Computed values

| Compound | Space group | System | measured | Functional | Remark | Result |
|---|---|---|---|---|---|---|
| W2Cu5Pt7Au2 | I-42m | - | - | PET-OMat-S (machine-learned potential) | - | bulk modulus 201 GPa |
| ordered Mg0.25Cd0.75 | Pmmn | using the MgAg3 cell parameters | - | r2SCAN meta-GGA | doubtful | refractive index at 589 nm 3.863 |
| NbWTi4Si2C8 | Pm | - | - | DFT (PBEsol) | - | density of states within about 0.4 eV of the Fermi level 0.335 states/eV per atom |
| BaCaMn8As4 | P2/m | - | - | PBEsol+DMFT | - | calculated band gap 0.00 eV |
| Ru3Co2 | I4/mmm | - | - | DFT-LDA | - | volume 11.9 Å³ per atom |
| C40H60N2O6 | P-1 | at 2 GPa | C40H60N2O6 (P-1): optical gap 1.91 eV (film, optical absorption) | N12-SX | - | calculated band gap 1.68 eV |
| FeSCl7 | P1 | - | - | HSE06+D3(BJ) | - | largest spin moment on one atom 3.998 μB |
| Mg5BeSSe5 | R3 | - | - | DFT (PBEsol) | - | bulk modulus 52 GPa |